Calculated properties

- hexagonal CaCoOTe (space group P63mc): r²SCAN+U crystallographic density Dx 4.77 g/cm³
- monoclinic CdZn2S3 (space group Cc), (101) slab: r2SCAN meta-GGA surface energy per unit area 0.51 J/m2
- Fe7Ni3 (space group P4/mmm): r2SCAN meta-GGA bulk modulus B0 183 GPa
- tetragonal UIrGa5 (space group P4/mmm): r2SCAN meta-GGA cell volume per atom 18.1 Å³/atom [observed: volume = 17.96 Å³/atom (diffraction)]